PtNbS2Se2 (C2/m)
functional: r2SCAN+rVV10
average volume per atom: 21.6 A^3/atom

CoGe (Pm-3m), using the RuGe cell parameters
functional: LDA
calculated band gap Eg: 0.00 eV
lab value: unstrained CoGe (P213): band gap = 0 eV (metallic, no gap)

GaIr2Sb (P-6m2)
functional: GGA-PBE
electronic density of states near the Fermi level (within about 0.2 eV): 0.399 states/eV per atom
mean Fermi speed: 7.287 10⁵ m/s
Hill shear modulus: 60.18 GPa
polycrystalline Young's modulus (Hill): 160.9 GPa
elastic constant C11: 201.4 GPa
elastic constant C12: 137.9 GPa

TaFePb2O6 (Fm-3m), ferromagnetic (111) sheets with alternating magnetization
functional: HSE
highest spin moment of any atom: 4.073 μ_B
lab value: TaFePb2O6 (alloy, R3m): ordered moment = 3.08 μB (for Fe, 10 K, neutron powder diffraction)